Calculated properties

Bi₄Se₃Te₃ [R3m]; BEEF-vdW; volume per atom 34.4 A^3/atom
antimony monophosphide [C2/m], at 0.5 GPa; PBEsol; volume per atom 25.8 A^3/atom
A15 Ta₃Sn; HSE06; volume per atom 18.5 A^3/atom [observed: volume 18.36 Å³/atom (diffraction)]
LiRuNiGa [F-43m]; PBEsol; volume per atom 12.0 A^3/atom
indium gallium phosphide In₅GaP₆ [P3m1]; PET-OMat-S (machine-learned potential); volume per atom 25.5 A^3/atom
Au₂Cu intermetallic [Fmmm], I4/mmm ordered phase; r2SCAN; volume per atom 15.6 A^3/atom
AlBAs₂ [R3m]; PBEsol; volume per atom 18.1 A^3/atom
C₉H₅F₃MoO₃ [P1], at 4 GPa; PET-OMat-S+D3(BJ) (machine-learned potential); volume per atom 10.1 A^3/atom [observed: C9H5F3MoO3 (P1) at ambient pressure: volume 12.06 Å³/atom (123 K, diffraction)]